| compound | space group | case | method | remark | electron band mass [m₀] | measured |
|---|---|---|---|---|---|---|
| orthorhombic Pb3ZrSn2O9 | Pmm2, #25 | (001) in-plane biaxial strain of +1% | mBJ | - | 0.40 | - |
| trigonal TiSiO4 | P-3m1, #164 | - | GGA-PBEsol | - | 1.22 | - |
| tetragonal AuReO4 | I41/a, #88 | - | DFT-LDA | - | 0.52 | - |
| tetragonal ordered MgS0.5Te0.5 | P4/mmm, #123 | P = 4 GPa | GLLB-SC | - | 0.31 | - |
| orthorhombic ordered Ba0.5Sr0.5ZrO3 | Amm2, #38 | [001] axis strained uniaxially by +1.2% | DFT-LDA | - | 0.51 | - |
| tetragonal Sr3ZrTi2O9 | P4/mmm, #123 | - | GGA-PBEsol | - | 0.61 | - |
| trigonal ordered Sc0.25Al0.75N | P3m1, #156 | P = 4 GPa | GGA-PBEsol | - | 0.90 | - |
| SnBr4 | P21/c | - | rev-vdW-DF2 | - | 0.62 | - |
| MoS2 | - | sheet, +1.2% biaxial strain in its plane | DFT-LDA | - | 0.41 | - |
| ordered ZrSe1.5S0.5 | - | nanosheet, in-plane strain: +1.5%, biaxial | MS2 | - | 0.47 | - |
| Sn2CO6 | C222 | - | GGA-PBEsol | - | 0.40 | - |
| orthorhombic ordered Al0.5Ga0.5BN2 | Amm2, #38 | [001] axis strained uniaxially by -1% | r²SCAN | - | 0.60 | - |
| tausonite (SrTiO3) | - | P = 20 GPa | GGA-PBEsol | - | 0.49 | SrTiO3 (Pm-3m): electron mass = 1.8 mₑ (roughly, a density-of-states mass, at light doping, below 9 K, from the electronic specific heat, on Nb-doped single crystals) |
| orthorhombic Sn3HfF10 | Pmmm, #47 | - | GGA-PBE | - | 0.43 | - |
| LaYSc2O6 | P4/mmm | - | MS2 | - | 0.58 | - |
| tetragonal BaPbTiSnO6 | I-4, #82 | - | GGA-PBE | - | 0.47 | - |
| monoclinic ordered Sc0.375In0.25Al0.375N | Cm, #8 | - | SCAN | doubtful | 1.36 | - |
| HfTi3O8 | Immm | +1.5% uniaxial strain along [010] | r²SCAN | doubtful | 1.13 | - |
| Ba2ZrSnO6 | P4/mmm | -0.5% biaxial strain in the (001) plane | GGA-PBEsol | - | 0.31 | - |
| rhombohedral ScGa2AlO6 | R3, #146 | [0001] axis strained uniaxially by -2.4% | GGA-PBE | - | 0.39 | - |
| trigonal Ga5AlSb6 | P3m1, #156 | P = 3 GPa | r2SCAN+rVV10 | - | 0.08 | - |
| ScHF2 | P4/mmm | - | r²SCAN | doubtful | 1.96 | - |
| GaAlBSb3 | C2221 | - | WC | - | 0.07 | - |
| rhombohedral ordered NaTa0.5Nb0.5O3 | R3, #146 | - | GGA-PBE | - | 0.75 | - |
| trigonal ordered Hf0.8Zr0.2Se2 | P-3m1, #164 | - | optB88-vdW | doubtful: the gap is so narrow that the bands may be inverted | 0.45 | - |
| trigonal Mg2HgSeTe2 | P3m1, #156 | - | GGA-PBEsol | - | 0.08 | - |
| Na2Cu2SeTe | P4mm | - | r²SCAN | - | 0.13 | - |
| triclinic ordered BaHf0.75Zr0.25S3 | P-1, #2 | - | r²SCAN | - | 0.32 | - |
| cinnabar-type HgTe | - | (0001) in-plane biaxial strain of +1% | r²SCAN | - | 0.46 | HgTe (F-43m): electron mass = 0.029 m_e (2e+15 carriers per cm³, bulk) |
| CsCl-type CsAu | Pm-3m | +2.4% uniaxial strain along [001], other dimensions held | r2SCAN+D3(BJ) | doubtful | 0.26 | - |
| neighborite (NaMgF3) | - | [100] axis strained uniaxially by +3% | GGA-PBEsol | - | 0.53 | - |
| tetragonal MgAg2SiS4 | I-4, #82 | - | MS2 | - | 0.25 | - |